Simulation summary

## LiLuO₂ (P6₃/mmc, hexagonal)
PBEsol results
calculated smallest valence-to-conduction band gap at the same k-point: 2.738 eV

## Na2TlNbO4 (I-42m), -3% biaxial strain in the (001) plane, other dimensions held
PBEsol0 results
calculated smallest valence-to-conduction band gap at the same k-point: 5.300 eV

## Li2InGaSeTe3 (P1), at 6 GPa
PBEsol results
calculated smallest valence-to-conduction band gap at the same k-point: 0.707 eV

## Pb₂ScNbO₆ (lead scandium niobate) (P4/mmm, tetragonal)
HSE06 results
calculated smallest valence-to-conduction band gap at the same k-point: 2.494 eV
experiment: Pb2ScNbO6 (alloy, Pm-3m): band gap = 3.2 eV (optical absorption edge)

## ordered Sc₀.₅Al₀.₅N (P-4m2, tetragonal), +2% biaxial strain parallel to (001)
TASK results
calculated smallest valence-to-conduction band gap at the same k-point: 3.965 eV

## BiBa₂K₂Sb (P-4m2, tetragonal), under biaxial strain of -2.25% in the (100) plane, other dimensions fixed
vdW-DF3-opt2 results
calculated smallest valence-to-conduction band gap at the same k-point: 0.880 eV

## Mo₂YLaN₆ (Amm2, orthorhombic), -2.25% biaxial strain parallel to (010)
HSE06 results
calculated smallest valence-to-conduction band gap at the same k-point: 1.670 eV

## Li2MgGeTe4 (I-4), +1% biaxial strain in the (001) plane
r2SCAN results
calculated smallest valence-to-conduction band gap at the same k-point: 1.657 eV